Computed values

Co7Mn (space group Fm-3m, #225)
functional: r2SCAN
remark: without LO-TO splitting
highest zone-center phonon frequency: 328 cm-1

Ca2GaO6Pt (space group R-3, #148), at 4 GPa
functional: r2SCAN
remark: without LO-TO splitting
highest zone-center phonon frequency: 768 cm-1

zinc-blende CdTe (space group F-43m)
functional: PBEsol
remark: without LO-TO splitting
highest zone-center phonon frequency: 141 cm-1
lab value: highest zone-centre phonon = 141 cm⁻¹ (Raman scattering)

CoGeSn (space group F-43m, #216)
functional: PET-OMAD-S (machine-learned potential)
remark: without LO-TO splitting
highest zone-center phonon frequency: 208 cm-1

CdCu2SeSnTe3 (space group Cm, #8)
functional: HSE06
remark: without LO-TO splitting
highest zone-center phonon frequency: 213 cm-1

ordered FrTlI1.5Br0.5 (space group Pm, #6), +2% uniaxial strain along [001], other dimensions held
functional: HSE06
remark: without LO-TO splitting
highest zone-center phonon frequency: 68 cm-1

BeCdHgTe3 (space group Imm2, #44), on the lattice of BeHgZnTe3
functional: HSE06
remark: without LO-TO splitting
highest zone-center phonon frequency: 458 cm-1

δ-CW, +2.4% uniaxial strain along [0001]
functional: LDA
remark: without LO-TO splitting
highest zone-center phonon frequency: 608 cm-1

CaScSe2 (space group P4/mmm, #123)
functional: PBEsol
remark: without LO-TO splitting
highest zone-center phonon frequency: 266 cm-1

Cl3HRb4 (space group Cmmm, #65), at 2 GPa
functional: r2SCAN
remark: without LO-TO splitting
highest zone-center phonon frequency: 558 cm-1

CaGe2O5 (space group P-1), -1% biaxial strain in the (100) plane
functional: PET-OMat-S (machine-learned potential)
remark: without LO-TO splitting
highest zone-center phonon frequency: 824 cm-1

As3GaIn3N (space group P3m1, #156)
functional: PBEsol
remark: without LO-TO splitting
highest zone-center phonon frequency: 488 cm-1

ordered Ga0.5Al1.5PBi (space group R3m, #160), -1.5% biaxial strain in the (0001) plane
functional: SG4
remark: without LO-TO splitting
highest zone-center phonon frequency: 419 cm-1

AsO4V (space group I4_1/amd, #141)
functional: PBEsol
remark: without LO-TO splitting
highest zone-center phonon frequency: 863 cm-1

AlCa2Pd3 (space group R-3m, #166)
functional: MACE-MPA-0 (machine-learned potential)
remark: without LO-TO splitting
highest zone-center phonon frequency: 276 cm-1

Cd3STe2 (space group Imm2, #44)
functional: AM05
remark: without LO-TO splitting
highest zone-center phonon frequency: 277 cm-1

ordered Mg0.4Hg0.2Zn0.4S (space group I-4m2, #119), at 1.5 GPa
functional: PBEsol
remark: without LO-TO splitting
highest zone-center phonon frequency: 397 cm-1

ordered Hg0.25Zn0.75Se0.25Te0.75 (space group Pmm2, #25)
functional: HSE06
remark: without LO-TO splitting
highest zone-center phonon frequency: 192 cm-1

Ge4TiV (space group C2/m, #12)
functional: PET-OMAD-S (machine-learned potential)
remark: without LO-TO splitting
highest zone-center phonon frequency: 264 cm-1

NbO10P2Sb (space group P4mm, #99), +1.6% biaxial strain in the (001) plane
functional: r2SCAN+D3(BJ)-ATM
remark: without LO-TO splitting
highest zone-center phonon frequency: 1135 cm-1

NbRh (space group P2/m, #10), at 6 GPa
functional: r2SCAN
remark: without LO-TO splitting
highest zone-center phonon frequency: 221 cm-1

Ag2I4Pb (space group C2/m, #12)
functional: PBEsol
remark: without LO-TO splitting
highest zone-center phonon frequency: 134 cm-1

AlIn2Sb3 (space group Cmc2_1, #36)
functional: r2SCAN
remark: without LO-TO splitting
highest zone-center phonon frequency: 303 cm-1

Mo7Ti (space group P4/mmm, #123), -3% biaxial strain in the (001) plane
functional: EAM (force field)
remark: without LO-TO splitting
highest zone-center phonon frequency: 313 cm-1

zircon-type LuVO4 (space group I41/amd), +2.4% biaxial strain in the (001) plane
functional: SevenNet-0+D3(BJ) (machine-learned potential)
remark: without LO-TO splitting
highest zone-center phonon frequency: 861 cm-1
lab value: unstrained LuVO4 (I41/amd): highest zone-centre phonon = 899 cm⁻¹ (Raman)

ZrTaAg (space group P4/nmm)
functional: PET-OMAD-S (machine-learned potential)
remark: without LO-TO splitting
highest zone-center phonon frequency: 184 cm-1

FrBiCl6 (space group R-3)
functional: SOGGA
remark: without LO-TO splitting
highest zone-center phonon frequency: 277 cm-1

CaCu2SiTe4 (space group I-42m, #121)
functional: PBEsol+U+D4
remark: without LO-TO splitting
highest zone-center phonon frequency: 368 cm-1

AuCuO2 (space group R-3m, #166)
functional: MACE-MPA-0 (machine-learned potential)
remark: without LO-TO splitting
highest zone-center phonon frequency: 552 cm-1

SbSiTe3 (space group P2_1/m, #11)
functional: rVV10
remark: without LO-TO splitting
highest zone-center phonon frequency: 250 cm-1

HgS2TeZn2 (space group P3m1, #156)
functional: PBEsol
remark: without LO-TO splitting
highest zone-center phonon frequency: 317 cm-1

Al2Ta (space group P6/mmm, #191), on the lattice of ZrAl2
functional: HSE06
remark: without LO-TO splitting
highest zone-center phonon frequency: 388 cm-1